Calculated properties

When Y2Zn2Te [P-6m2] is calculated with r²SCAN, the bulk modulus B_0 is 68 GPa.
We ran r2SCAN+rVV10 on Bi₄Te₃S₃ (11-20) [R3m, #160] and found that its specific surface energy is 0.6 J m-2.
When Sr₄Nb₅O₁₅ (1 1 1) [C2/m, #12] is calculated with the study of adsorption in BEEF-vdW (on RPBE's structures), the BEEF-vdW ensemble standard deviation of the CO adsorption energy is 0.15 eV.
We ran an estimate of Ce³⁺'s light (PBEsol ΔSCF and a learned potential's force constants) on Y4Ga2O9 [P21/c] and found that its estimated Ce³⁺ Stokes shift is 0.73 eV and its estimated FWHM of each of the two Ce³⁺ emission bands at 300 K is 358 meV.
When Ba₃Bi₂O₈ [R-3m, #166] is calculated with r²SCAN, the volume is 19 Å3/atom.
We ran r2SCAN+rVV10 on Cs₃SnTe₃ [C2/c, #15] and found that its calculated bandgap energy is 1.5 eV.
When Pt replacing In in zinc-blende InP is calculated with the study of a defect (r2SCAN+rVV10, against HSE06's band edges), the defect formation energy for a midgap Fermi level, minimized over the allowed atomic chemical potentials is 2.92 eV.
When LiPbI₃ (0 0 1) [P2₁/m, #11] is calculated with r2SCAN+rVV10, the IP is 6.6 eV.
When NbAl3 [Pm-3m] is calculated with r²SCAN, the crystal density is 4.61 g/cc, the energy above the lowest-energy combination of other phases is 166 meV/atom, the cohesive energy of the solid is 4.62 eV/atom and the N(E_F) is 0.50 per eV per atom. In the lab, NbAl3 (DO22, I4/mmm) shows a density of 4.5 g/cm³ (approximate).
When U₂Co₃Al [P6₃/mmc, #194] is calculated with r²SCAN, the crystal density is 12.91 g/cc, the energy above the lowest-energy combination of other phases is 51 meV/atom, the cohesive energy of the solid is 5.00 eV/atom and the N(E_F) is 1.01 per eV per atom. In the lab, it shows a density of 12.97 g/cm³ (MgZn2 type, X-ray density).
We ran HSE on MgHgTe₂ [R3m, #160] and found that its calculated lowest direct bandgap is 1.03 eV and its calculated band gap with SOC is 0.73 eV.
When Na₂SnBi [Pbcm, #57] is calculated with r2SCAN+rVV10, the enthalpy of formation is -0.3 eV/atom.
When Cu₂ZnSiTeSe₃ (2 2 1) [Cm, #8] is calculated with r2SCAN+rVV10 (remark: a learned potential puts a cut that couldn't be used 0.08 J/m² lower), the electron affinity (semilocal DFT) is 4.19 eV and the depth of the valence band maximum below the vacuum level in semilocal DFT is 5.03 eV.
We ran r2SCAN+U on Ni2FeO2(BO3) [Pbam] and found that its shear elastic modulus is 83 GPa and its Young's modulus of elasticity is 218 GPa.
When Li₄YAs₂ (10-17) [R-3m, #166] is calculated with r²SCAN, the specific surface energy is 0.7 J m-2.
When PbSn₂As₂ [R-3m, #166] is calculated with r2SCAN+rVV10, the crystal density is 7.51 g/cc, the energy above the lowest-energy combination of other phases is -16 meV/atom, the cohesive energy of the solid is 3.34 eV/atom and the N(E_F) is 0.26 per eV per atom.
We ran r2SCAN+U on Sr2FeWO6 [P21/c] and found that its enthalpy of formation is -2.7 eV/atom.
When PtSnTe [P213] (start: HSE06) is calculated with G0W0@HSE06, the lowest direct HSE06+G0W0 bandgap is 0.68 eV and the minimum direct gap minus fundamental gap (G0W0 on HSE06) is 0.28 eV.
We ran r2SCAN+rVV10 on Mg5CdS6 [P31m] and found that its E_ST(h⁺) is 0.23 eV and its self-trapped hole level depth is 1.47 eV.
When LiSrAlF6 [P-31c] is calculated with r²SCAN, the shear elastic modulus is 32 GPa and the Young's modulus of elasticity is 82 GPa. As measured, LiSrAlF6 (P-31c) has a Young's modulus of 109 GPa (trigonal, 300 K).
When Sn at infinite dilution in WMo [Fd-3m, #227] is calculated with r²SCAN, the E_sol(Sn) is 1.25 eV, the solution enthalpy ΔH_sol of Sn at the solid solubility limit is 1.25 eV, the ΔV per Sn atom is 3.6 Å^3 and the E_bind(Sn–vac) is 0.87 eV.
We ran the study of doping limits (r2SCAN, against HSE06's band edges) on Zr₃TiO₈ [P-1, #2] and found that its p-type doping limit relative to the valence band maximum is 1.27 eV and its n-type Fermi-level limit below E_C is 0.05 eV.
We ran r²SCAN on W₄Mo (3 1 0) [I4/m, #87] (remark: on (310), O next to Mo and W, H to Mo) and found that its r2SCAN E_act for H₂O_ads dissociation is 0.44 eV and its H₂O dissociation TS energy (r2SCAN) is -0.241 eV.
When YW₁₅C₁₆ [Fmm2, #42] is calculated with r²SCAN, the volume is 11 Å3/atom.
When NaF [F-43m, #216] is calculated with r²SCAN, the net magnetic moment μ is 0.0 μ_B/atom.
We ran r²SCAN on BaSeF [C2/m] and found that its bulk modulus B_0 is 44 GPa.
When the (001) surface of Ti2NbSn [Cmcm] is calculated with r²SCAN, the specific surface energy is 1.9 J m-2.
When Ga₄NbO₈ [C2/m, #12] is calculated with r²SCAN, the crystal density is 5.56 g/cc, the energy above the lowest-energy combination of other phases is 32 meV/atom and the cohesive energy of the solid is 5.34 eV/atom.
We ran RPBE on the (110) surface of Co2MnGe [Fm-3m] and found that its RPBE adsorption energy of H is -0.74 eV.
When CaIn2O4 [Fd-3m] is calculated with HSE06 with spin-orbit coupling where it matters, at 300 K, the electron density-of-states effective mass (HSE06) is 0.32 m_0.
We ran r2SCAN+rVV10 on the (10-11) surface of ScAl2B6 [P6/mmm] and found that its WF is 4.3 eV.
When Sr₈Fe₃N₈ (2 0 1) [C2/m, #12] is calculated with r²SCAN, the specific surface energy is 0.8 J m-2.